Calculated properties

* tetragonal LaIrP (I4_1md, no. 109), compare: structure: LDA LDA equilibrium volume 19.70 Å³ per atom, formation energy in the local density approximation -1.207 eV atom⁻¹
* orthorhombic Y3PdC (Cmcm, no. 63), compare: mixture: LDA LDA equilibrium volume 20.43 Å³ per atom, formation energy in the local density approximation -0.511 eV atom⁻¹
* cubic LaAg2In (Fm-3m, no. 225), compare: mixture: LDA LDA equilibrium volume 21.70 Å³ per atom, formation energy in the local density approximation -0.376 eV atom⁻¹ [expt.: volume 22.90 Å³/atom (diffraction)]
* rhombohedral LuCu3(BO3)2 (R-3, no. 148), compare: mixture: LDA LDA equilibrium volume 10.47 Å³ per atom, formation energy in the local density approximation -2.028 eV atom⁻¹
* NaCaScF6 (P3), compare: mixture: LDA LDA equilibrium volume 10.53 Å³ per atom, formation energy in the local density approximation -3.930 eV atom⁻¹
* cubic Li2PbBi (Fm-3m, no. 225), compare: mixture: LDA LDA equilibrium volume 21.47 Å³ per atom, formation energy in the local density approximation -0.391 eV atom⁻¹
* orthorhombic Mo2BC (Cmcm, no. 63), compare: mixture: LDA LDA equilibrium volume 10.01 Å³ per atom, formation energy in the local density approximation -0.343 eV atom⁻¹
* tetragonal Ti3O4 (I4/mmm, no. 139), compare: mixture: LDA LDA equilibrium volume 9.46 Å³ per atom, formation energy in the local density approximation -3.210 eV atom⁻¹